DFT results

| crystal | symmetry | measured | method | remark | result |
|---|---|---|---|---|---|
| NaNp5S8 | I-4 | - | HSE06 | - | theoretical least direct gap 1.93 eV |
| RbLiHgSe2 | I-4m2 | - | HSE06 | - | theoretical least direct gap 1.57 eV; theoretical band gap with spin-orbit coupling 1.50 eV; theoretical least direct gap with spin-orbit coupling 1.50 eV |
| Ti$_3$Na$_2$Cl$_8$ | C2/m | - | r2SCAN+U | - | theoretical least direct gap 2.20 eV |
| Pb$_2$SrO$_2$Br$_2$ | C2/m | - | HSE06 | - | theoretical least direct gap 3.41 eV; theoretical band gap with spin-orbit coupling 3.27 eV; theoretical least direct gap with spin-orbit coupling 3.29 eV |
| elpasolite Cs2NaScBr6 | Fm-3m | - | HSE06 | - | theoretical least direct gap 4.54 eV; theoretical band gap with spin-orbit coupling 4.44 eV |
| PtTe | P4$_2$/mmc | PtTe (R-3m): band gap 0 eV (a metal, no gap) | HSE06 | - | theoretical least direct gap 1.19 eV; theoretical band gap with spin-orbit coupling 0.19 eV; theoretical least direct gap with spin-orbit coupling 1.11 eV |
| Bi$_4$O$_5$F$_2$ | P$\bar{1}$ | - | HSE06 | - | theoretical least direct gap 3.80 eV; theoretical band gap with spin-orbit coupling 3.06 eV; theoretical least direct gap with spin-orbit coupling 3.30 eV |
| LaBiO2Te | I4mm | - | HSE06 | - | theoretical least direct gap 1.79 eV; theoretical band gap with spin-orbit coupling 1.01 eV; theoretical least direct gap with spin-orbit coupling 1.16 eV |
| MgPd2PtO6 | Cmmm | - | r²SCAN | - | theoretical least direct gap 0.07 eV; theoretical band gap with spin-orbit coupling 0.00 eV |
| InSc$_2$RbS$_4$ | P$\bar{6}$m2 | - | r²SCAN | - | theoretical least direct gap 2.13 eV |
| GaYK$_2$Br$_6$ | R3 | - | HSE06 | - | theoretical least direct gap 4.13 eV; theoretical band gap with spin-orbit coupling 4.04 eV |
| K2HgSnO4 | C2 | - | HSE06 | - | theoretical least direct gap 3.31 eV; theoretical band gap with spin-orbit coupling 2.69 eV; theoretical least direct gap with spin-orbit coupling 3.32 eV |
| Rb2Cr2GeSe6 | C2/m | - | HSE06 | - | theoretical least direct gap 1.55 eV |
| Cu3In2GaSe6 | C2 | - | HSE06 | - | theoretical least direct gap 0.95 eV; theoretical band gap with spin-orbit coupling 0.87 eV; theoretical least direct gap with spin-orbit coupling 0.87 eV |
| ErNaO$_2$ | R$\bar{3}$m | - | HSE06 | 4f levels left out | theoretical least direct gap 5.88 eV |
| C$_{10}$H$_{10}$ClN$_3$O$_2$S | Cc | - | r2SCAN+rVV10 | - | theoretical least direct gap 4.06 eV |
| Eu$_2$H$_3$Br | P$\bar{3}$m1 | - | HSE06 | - | theoretical least direct gap 1.70 eV |
| EuRb$_2$Br$_4$ | Pbam | - | r2SCAN+rVV10 | - | theoretical least direct gap 1.01 eV |
| SnTlCsS$_3$ | P$\bar{1}$ | - | HSE06 | - | theoretical least direct gap 2.99 eV; theoretical band gap with spin-orbit coupling 2.67 eV; theoretical least direct gap with spin-orbit coupling 2.90 eV |
| AsF$_5$ | P6$_3$/mmc | - | HSE06 | - | theoretical least direct gap 7.60 eV; theoretical band gap with spin-orbit coupling 7.59 eV |
| SrCeScO4 | Cmc21 | - | HSE06 | - | theoretical least direct gap 3.96 eV |
| YTlCl$_4$ | C2/c | - | HSE06 | - | theoretical least direct gap 5.07 eV; theoretical band gap with spin-orbit coupling 4.85 eV; theoretical least direct gap with spin-orbit coupling 4.91 eV |
| Ga$_2$SiSe | I$\bar{4}$2d | - | r²SCAN | - | theoretical least direct gap 1.49 eV |
| GdRbS$_2$ | R$\bar{3}$m | GdRbS2 (R-3m): band gap 3.86 eV (doped, band edge in photoluminescence excitation) | HSE06 | - | theoretical least direct gap 3.32 eV |